First-principles data

formula & space group & system & experiment & method & result \\
\hline
PrMnSi & P4/nmm & - & a = 4.124 Å & DFT (PBEsol) & lattice parameter along the a axis 3.923 Å; length of lattice vector c 6.998 Å; density ρ 6.904 g/cm3; avg. NN distance r$_{NN}$ 2.568 Å; minimum interatomic distance 2.374 Å \\
Zr$_{6}$BI$_{12}$ & R$\bar{3}$ & - & a = 14.534, c = 9.986 Å (diffraction) & DFT (r2SCAN) & lattice parameter along the a axis 14.84 Å; length of lattice vector c 10.25 Å \\
Cd$_{4}$HgZnSe$_{6}$ & P3m1 & - & - & DFT (r2SCAN) & lattice parameter along the a axis 4.282 Å; length of lattice vector c 21.12 Å \\
Sc$_{4}$Te$_{4}$Se & C2/m & - & - & DFT (r2SCAN) & lattice parameter along the a axis 13.55 Å; b lattice parameter 4.057 Å; length of lattice vector c 10.02 Å \\
ordered Sn$_{0.5}$Ge$_{0.5}$ & R$\bar{3}$m & Al$_{\mathrm{Sn}}$ (next to 4 Ge), substituted fraction x = 1/16 & - & DFT (r2SCAN) & lattice parameter along the a axis 4.302 Å; length of lattice vector c 42.65 Å; avg. dopant–NN distance (4 neighbors) 2.506 Å; ΔV/V (per-atom volumes) -1.712 % \\
B$_{5}$As$_{3}$Sb$_{2}$ & C2 & Se$_{\mathrm{Sb}}$, substituted fraction x = 1/6 & - & DFT (r2SCAN) & lattice parameter along the a axis 11.02 Å; b lattice parameter 4.951 Å; length of lattice vector c 7.802 Å; avg. dopant–NN distance (4 neighbors) 2.183 Å; ΔV/V (per-atom volumes) -1.384 % \\
BeCu$_{2}$SiS$_{4}$ & I$\bar{4}$2m & I$_{\mathrm{S}}$, substituted fraction x = 1/20 & - & hybrid DFT (HSE06) & lattice parameter along the a axis 5.070 Å; length of lattice vector c 10.79 Å; avg. dopant–NN distance (4 neighbors) 2.614 Å; ΔV/V (per-atom volumes) 3.085 % \\
Cd$_{3}$Zn$_{3}$TeS$_{3}$Se$_{2}$ & Cm & - & - & DFT (r2SCAN) & lattice parameter along the a axis 17.98 Å; b lattice parameter 4.130 Å; length of lattice vector c 8.273 Å \\
Ni$_{2}$Au$_{3}$CuSn$_{6}$ & P$\bar{3}$m1 & - & - & DFT (r2SCAN) & lattice parameter along the a axis 4.161 Å; length of lattice vector c 15.91 Å \\
ZnCu4 & C2/m & - & - & DFT (r2SCAN) & lattice parameter along the a axis 4.445 Å; b lattice parameter 2.570 Å; length of lattice vector c 10.48 Å; density ρ 8.949 g/cm3; avg. NN distance r$_{NN}$ 2.532 Å; mean bond length at the Zn site for 12-fold coordination 2.580 Å \\
chalcopyrite AgAlS$_{2}$ & - & - & a = 5.7 Å (chalcopyrite, 300 K) & hybrid DFT (HSE06) & lattice parameter along the a axis 5.739 Å; length of lattice vector c 10.38 Å \\
PtCu3 & Pm-3m & - & a = 3.682 Å (ordered Cu3Au type) & DFT (r2SCAN) & lattice parameter along the a axis 3.683 Å \\